compound, space group, case, method, remark, result, lab value
wurtzite-derived beta-CuGaO2, -, "(100) surface, 5.3 Å thick", DFT-r2SCAN, -, IP 4.67 eV, -
GeSi3, C2/m, "(001) surface, hydrogen-terminated film, 20.0 Å thick", PET-MAD-S 1.6 (machine-learned potential), -, surface energy referenced to the bulk and molecular H2 0.597 J/m², -
tetragonal WSi2, I4/mmm, "(110) surface, 11.3 Å film", DFT-PBEsol, -, theoretical band gap 0.00 eV, "WSi2 (hexagonal, P6222): band gap = 0.4 eV (film, resistivity vs temperature)"
SiGe2N4, P21/m, -, DFT-PBEsol, -, smallest interatomic separation 1.730 angstrom, -
rammelsbergite (NiAs2), Pnnm, "(010) surface, 8.6 Å thick", DFT (LDA), -, average DOS within approximately ±0.2 eV of the Fermi level 0.485 states/eV per atom, -
InGaO3, R-3, "gallium-site zinc (Zn_{Ga}), 1 of 8 replaced", DFT-PBE, -, total spin magnetic moment of the cell 0.999 μ_B; maximum site-projected spin moment 0.101 μ_B, -
Ru, Fm-3m, "neutral H interstitial, 27-atom cell, from the pure elements", SCAN, doubtful: it includes the strain energy of another functional's geometry, ΔEf 0.06 eV, -
TiTaNbC3, P2/m, "neutral titanium vacancy (V_{Ti}), 24-atom supercell, referenced to the pure elements", MACE-MPA-0 (machine-learned potential), -, ΔEf 5.94 eV, -
NbRu2Al, P4/mmm, "aluminum-site gallium (Ga_{Al}), Ga doping level: 25%", DFT (LDA), -, average DOS within approximately ±0.4 eV of the Fermi level 0.314 states/eV per atom, -
SiGeO4, P2_1, -, DFT-PBEsol, -, smallest interatomic separation 1.617 angstrom, -
willemite-II Si3N4, I-43d, "neutral Si vacancy, 28-atom cell, Si-rich", PET-OMat-S (machine-learned potential), -, ΔEf 10.10 eV, -
VMn, Pm-3m, "(110) surface, 4.0 Å film", PET-OMAD-S (machine-learned potential), -, surface energy γ 2.99 J/m², -
CuCoAl2, P4/mmm, -, DFT (LDA), -, ΔEf -0.46 eV atom⁻¹, -
CuPt-ordered InGaSb2, R3m, "(11-20) surface, 4.5 Å film", DFT-PBEsol, -, surface energy γ 0.40 J/m², -
HgZn3S4, P-4m2, "neutral mercury vacancy (V_{Hg}), (001) biaxial strain ε = +1.2% (indexed on the ordered crystal's axes), 32 atoms per cell", DFT-HSE06, doubtful, total spin magnetic moment of the cell 0.250 μ_B; maximum site-projected spin moment 0.143 μ_B, -
AlN, -, "(10-10) surface, 13.5 Å thick", RPBE, -, IP 5.51 eV, "AlN (P63mc): ionisation energy = 9.5 eV (air-exposed epitaxial film, unchanged after sputter and anneal, synchrotron ARUPS)"
TaW6Mo, R-3m, -, SCAN, -, average DOS within approximately ±0.4 eV of the Fermi level 0.360 states/eV per atom, -
WTiO4, I-4m2, "(100) surface, 7.8 Å thick", DFT (LDA), doubtful, average DOS within approximately ±0.2 eV of the Fermi level 0.135 states/eV per atom, -
TiSi2-type TiGe2, -, -, DFT-PBE, doubtful: it includes the strain energy of another functional's geometry, ΔEf -0.41 eV atom⁻¹, -
tetragonal scheelite BiVO4, -, "(001) surface, 5.8 Å thick", LDA+U, -, IP 7.27 eV, -
NaCl-type YbS, -, -, DFT-PBE, -, volume 21.7 Å³/atom, volume = 22.87 Å³/atom (diffraction)
Hf2ZrTiO8, P1, -, DFT-HSE06, -, theoretical band gap 4.53 eV, -
Cd4MgZn3Se3Te5, Pm, -, DFT-r2SCAN, -, electron band mass 0.12 m0, -
CdZnC4N4S4, I-4, "neutral carbon vacancy (V_{C}), simulation box of 28 atoms", HSE06@PBE, -, theoretical ε(lowest unoccupied) − ε(highest occupied) 2.186 eV; total spin magnetic moment of the cell 2 μ_B; maximum site-projected spin moment 0.410 μ_B, -